{"formula": "SmRuGe(001) surface", "sg": "#129", "xc": "learned potential, on a structure that it relaxed and DFT didn't", "E_ads(H) (MLIP relaxation and energy) [eV]": -0.10, "adsorption energy E_ads of CH₃ (structure optimized and energy computed with a machine-learning interatomic potential) [eV]": 0.57, "ΔE_ads(H) − ΔE_ads(CH₃) (MLIP energies, MLIP-relaxed geometry) [eV]": -0.66}
{"formula": "Sr₂PtAg(001) surface", "sg": "#38", "xc": "GGA-PBE", "E_surf [J/m2]": 0.40}
{"formula": "negatively charged NV center in cubic SiC with a side C atom, a back Sn atom and strain components of +0.5%, +2% and 0%", "xc": "VASP (PBE)", "axial ZFS parameter [MHz]": 1053, "ZFS parameter E [MHz]": 622, "A_iso(¹³C, C1) [MHz]": 48.2}
{"formula": "GaP grown at 1000 °C (anion share 0.72) with Zn at a doping level of 10^19.85 cm⁻³", "xc": "VASP (PBEsol with hybrid band edges)", "log₁₀(p/cm⁻³)": 19.48, "acceptor ionisation energy [eV]": 0.0451, "supersaturation in energy terms [eV]": 0.109}
{"formula": "Li₃NpO₅", "sg": "#63", "xc": "r2SCAN+rVV10", "atomic volume [Å³/atom]": 12.2}
{"formula": "Y₂GaTaO₇", "sg": "#74", "xc": "r2SCAN+rVV10", "E_f [eV atom⁻¹]": -3.33}
{"formula": "Pb₈Zn₃F₂₂", "sg": "#2", "xc": "r2SCAN meta-GGA", "net magnetization [μ_B/atom]": 0.00}
{"formula": "AuSb2Te4", "sg": "R3m", "xc": "r2SCAN+rVV10", "net magnetization [μ_B/atom]": 0.00}
{"formula": "SrAu₂Ge₂(103) surface", "sg": "#139", "xc": "GGA-PBE", "E_surf [J/m2]": 0.54}
{"formula": "Pb₃ErRhO₆", "sg": "#167", "xc": "r2SCAN meta-GGA", "atomic volume [Å³/atom]": 14.7}
{"formula": "BaIr₂B₂", "sg": "#139", "xc": "GGA-PBE", "density ρ [g cm⁻³]": 10.07, "energy relative to competing phases [meV/atom]": -30, "cohesive energy Ec [eV atom⁻¹]": 6.32, "DOS(EF) [per eV per atom]": 0.25}
{"formula": "CsNiCl3-type caesium cadmium bromide", "measured": "formation enthalpy = -743 kJ/mol (powder, 298.1 K, solution calorimetry)", "xc": "HSE06+D3", "E_f [eV atom⁻¹]": -1.45}